DFT results

## NaTlSe2 (R3m)
r²SCAN results
mean electron effective mass: 0.10 m_e

## Sr-Pt-Sn compound SrPt₃Sn₂ (P6/mmm)
PET-MAD-S 1.6 (machine-learned potential) results
remark: without LO-TO splitting
highest zone-center phonon frequency: 208 cm-1

## F₂HLi (P6₃/mmc)
QSGW results
computed band gap: 14.80 eV

## Ta-Pt compound Ta₂Pt (I4/mcm)
EAM (force field) results
elastic constant C44: 66.27 GPa
Poisson's ratio (Hill average): 0.361
longitudinal speed of sound in a polycrystal: 3.979 km/s
transverse speed of sound in a polycrystal: 1.854 km/s
elastic Debye temperature: 238.1 K

## At₂Cs₂KNaO (Immm)
PET-MAD-S 1.6 (machine-learned potential) results
remark: doubtful: the cell and its end members may not have kept one structure
energy of mixing from Cs2Na2OAt2 and Cs2K2OAt2 in the I4/mmm structure: 2.971 meV/atom

## Pt₂S₃Te (P3m1)
BEEF-vdW results
remark: doubtful: it relaxed to a cell whose proportions differ from the given one's by over 8%
volume: 22.9 Å³/atom

## MoPt₂Se₄Te₂ (P3̄m1)
r2SCAN+rVV10 results
volume: 22.7 Å³/atom

## AlAsSeZn (R3m)
r²SCAN results
volume: 22.8 Å³/atom

## CdAl4Sb4S (R3m)
HISS results
lowest optical phonon at the zone centre (negative if imaginary): 36.78 cm⁻¹

## CuPN2 (I-42d), -2.4% biaxial strain in the (110) plane, other dimensions held
r2SCAN+D3(BJ) results
remark: without LO-TO splitting
highest zone-center phonon frequency: 1078 cm-1

## niobium molybdenum silicide NbMo₄Si (Amm2), +1% uniaxial strain along [001]
GGA-PBEsol results
remark: without LO-TO splitting
highest zone-center phonon frequency: 313 cm-1

## AsBi₂Se₂ (C2/m)
r²SCAN results
remark: doubtful: the gap is so narrow that the bands may be inverted
mean electron effective mass: 0.19 m_e

## tungsten molybdenum nitride WMo₃N₄ (Cmm2)
HSE results
computed band gap: 0.00 eV

## delta′-niobium nitride (P6₃/mmc), -0.5% biaxial strain in the (11-20) plane
HSE results
volume: 10.4 Å³/atom
measured: unstrained NbN (P63/mmc): volume = 10.55 Å³/atom (diffraction)

## cobalt rhodium fluoride CoRhF₆ (R3̄)
GGA-PBEsol results
density of states within about 0.2 eV of the Fermi level: 0.660 states/eV per atom
spin polarisation near the Fermi level: -89.64 %
shear modulus (Hill average): 35.13 GPa
Young's modulus (Hill average): 82.33 GPa
elastic constant C11: 77.55 GPa
elastic constant C12: -1.78 GPa

## hafnium palladium germanide HfPdGe₂ (P4/mmm)
HISS results
remark: without LO-TO splitting
highest zone-center phonon frequency: 215 cm-1

## sodium gold hydride Na₂AuH₅ (I4mm)
PBEsol+D3 results
hole mass (harmonic mean over directions): 0.554 m_e
shear modulus (Hill average): 13.54 GPa
Young's modulus (Hill average): 33.96 GPa
elastic constant C11: 38.96 GPa
elastic constant C12: 14.10 GPa

## AgIrCuAl3 (P2/m), on the lattice of RuIrCuAl3
HSE results
density of states within about 0.2 eV of the Fermi level: 0.284 states/eV per atom

## AgAuC₂Ir₂Y₄ (I4/mmm)
GGA-PBEsol results
density of states within about 0.4 eV of the Fermi level: 0.363 states/eV per atom
shear modulus (Hill average): 62.83 GPa
Young's modulus (Hill average): 162.2 GPa
highest zone-centre vibration of the computed cell: 993.0 cm⁻¹
Poisson's ratio (Hill average): 0.290
longitudinal speed of sound in a polycrystal: 4.745 km/s

## gamma-gallium selenide (R3m), +3% shear strain between [11-20] and [1-100]
PET-OMAD-S+D3(BJ) (machine-learned potential) results
remark: without LO-TO splitting
highest zone-center phonon frequency: 307 cm-1
measured: unstrained GaSe (γ, R3m): highest zone-centre phonon = 307.4 cm⁻¹ (single crystal, 298 K, A1 mode, Raman scattering)

## barium gold indium germanide BaAuInGe₂ (I4mm), on the lattice of BaAuAlGe2
r²SCAN results
phonon-limited resistivity at 300 K: 14.4 μΩ cm

## Zn2NH (R-3m)
DFT-LDA results
density of states within about 0.2 eV of the Fermi level: 0.180 states/eV per atom
mean Fermi velocity: 3.976 10⁵ m/s
elastic constant C11: 191.6 GPa
elastic constant C12: 115.6 GPa
elastic constant C13: 45.02 GPa
elastic constant C33: 111.0 GPa

## W-Pt compound WPt (Pmma)
GGA-PBEsol results
lattice constant a: 4.470 Å
lattice constant b: 2.731 Å
lattice constant c: 4.932 Å
density: 20.90 g/cm³
mean distance to the nearest neighbour: 2.731 Å

## CdPbGeO4 (Pmc21)
r²SCAN results
density of states within about 0.4 eV of the Fermi level: 0.097 states/eV per atom

## Cl₃Cs₂FH₂ (Fmm2), +2.4% uniaxial strain along [100]
M06-SX results
computed smallest direct gap: 6.049 eV

## barium magnesium selenide BaMg₃Se₄ (P6₃/mmc)
BEEF-vdW results
volume: 24.5 Å³/atom

## Zr2MoAu (Fm-3m), on the lattice of Ti2MoAu
r²SCAN results
density of states within about 0.2 eV of the Fermi level: 0.646 states/eV per atom
mean Fermi velocity: 4.862 10⁵ m/s

## indium telluride In₂Te (C2/m), -1.5% biaxial strain in the (001) plane
r²SCAN results
remark: doubtful
energy relative to the unstrained cell: 4.802 meV/atom
mean in-plane stress, positive in tension: -1.404 GPa

## Ti-Nb-W-Al compound TiNb₅W₂Al₄ (I4mm)
r²SCAN results
density: 8.219 g/cm³
mean distance to the nearest neighbour: 2.788 Å
lattice constant a: 4.743 Å
lattice constant c: 17.75 Å
mean distance from Ti to its 8 nearest neighbours: 2.794 Å
mean distance from Nb to its 8 nearest neighbours: 2.795 Å

## lutetium yttrium ruthenium silicide LuYRu₂Si₂ (P4mm)
optB86b-vdW results
volume: 18.6 Å³/atom

## Ti-Zr-Sn-Bi compound TiZrSn₂Bi₂ (P4mm)
PBEsol+DMFT results
largest lasting moment of a d shell in the paramagnet: 0.158 μB
largest instantaneous moment of a d shell: 1.682 μB
mass enhancement of the quasiparticles: 1.090

## bismuth antimonate (I4₁/a)
r2SCAN+D3(BJ) results
static dielectric constant: 32.8
measured: BiSbO4 (C2/c): static permittivity = 20.1 (powder, dielectric measurement at 1 MHz)